DFT results

RPBE gives GeSiO4 (space group Cmmm) (+1% biaxial strain in the (100) plane) a volume of 9.3 Å³ per atom.

DFT (PBEsol) predicts that cuprite Cu2O has an electron effective mass of 0.94 electron masses. When Cu2O (Pn-3m) is measured, the electron mass is 1 m_e.

PET-OMat-S (machine-learned potential) predicts that Lu2Ru3Si5 (space group Ibam) has a shear modulus (Hill average) of 81.10 GPa, a Young's modulus (Hill average) of 208.3 GPa, a Poisson's ratio (Hill average) of 0.284, a longitudinal speed of sound in a polycrystal of 5.718 km/s, a transverse speed of sound in a polycrystal of 3.139 km/s and an elastic Debye temperature of 413.4 K.

MACE-MPA-0 (machine-learned potential) gives WO3 (space group P1) (-2.25% biaxial strain parallel to (001), zero out-of-plane strain) (remark: doubtful) an energy relative to the unstrained cell of 12.49 meV/atom and a mean in-plane stress, positive in tension of -5.649 GPa.

DFT (r2SCAN) gives AgCu3InBi (space group P-6m2) a formation energy of 0.30 eV per atom.

DFT (PBEsol) gives Sr2RuSnO6 (space group C2/m) (+3% shear strain between [010] and [001]) a magnetic moment of 0.20 μB per atom.

DFT (PBE) gives RbZrFeAs2 (space group I-4m2) ((110)-layered antiferromagnetic order) (remark: doubtful) a density of states within about 0.4 eV of the Fermi level of 0.693 states/eV per atom.

hybrid DFT (HSE06) predicts that Sc2PbS4 (space group Pnma) (+3% [001] uniaxial strain) has a calculated smallest direct gap of 2.822 eV.

DFT-LDA predicts that Mo6Cu7 (space group R-3m) (+2% biaxial strain in the (0001) plane) has a volume of 13.0 Å³ per atom.

GW (G₀W₀@PBE) predicts that Mg3ZnO4 (space group R-3m) has a calculated band gap of 5.45 eV.

Stillinger-Weber (force field) predicts that a freestanding sheet of WS2 (-2% in-plane biaxial strain) (remark: without LO-TO splitting) has a highest zone-center phonon of 486 cm⁻¹.

DFT (PBEsol) predicts that KNbO3 (space group Amm2) (relaxed from orthorhombic Amm2) has an energy relative to the R3m structure of 0.32 meV/atom.

PET-OMAD-S (machine-learned potential) gives NaCl-type LaP a volume of 26.9 Å³ per atom. As measured, it has a volume of 27.34 Å³/atom (diffraction).

DFT (PBEsol) gives B2 NiSi a density of states within about 0.2 eV of the Fermi level of 0.300 states/eV per atom and a mean Fermi velocity of 6.870 10⁵ m/s.

PET-MAD-S 1.6 (machine-learned potential) gives Au3InGe4 (space group P-3m1) a formation energy of 0.14 eV per atom.

DFT (PBE) gives Sc3AlN4 (space group Pm) a lattice constant a of 4.524 Å, a lattice constant b of 3.579 Å, a lattice constant c of 6.322 Å, a density of 3.534 g/cm³, a mean distance to the nearest neighbour of 2.043 Å and a β of the conventional cell of 90.04 °.

PET-OMat-S (machine-learned potential) predicts that TaNbO5 (space group Pm) (P = 6 GPa) has a volume of 13.8 Å³ per atom.

DFT (PBEsol) gives K4ZnP2 (space group R-3m) (+1% biaxial strain parallel to (0001), zero out-of-plane strain) a mean distance to the nearest neighbour of 2.818 Å, a shortest distance from K to its first shell of neighbours of 3.209 Å and a longest distance from K to its first shell of neighbours of 3.912 Å.

rSCAN predicts that Ga4In2N3Sb3 (space group Cm) has a calculated band gap of 0.00 eV.

DFT (PBE) gives MoHf2C3 (space group P6_3mc) (+3% [11-20] uniaxial strain) a density of states within about 0.4 eV of the Fermi level of 0.646 states/eV per atom.

DFT (PBE) gives Sc2Ge2O5 (space group P-3m1) (remark: doubtful: it includes the strain energy of another functional's geometry) a formation energy of -2.15 eV per atom.

DFT (PBE) predicts that TiSiO4 (space group P2/c) (P = 8 GPa) (remark: doubtful) has an electron effective mass of 2.18 electron masses.

DFT (PBEsol) gives AlBN2 (space group P-4m2) a calculated smallest direct gap of 2.922 eV.

LDA (VWN) gives Hf3Ti5N8 (space group P4mm) (remark: doubtful: it includes the strain energy of another functional's geometry) an energy relative to the Pmmm order of -4.455 meV/atom.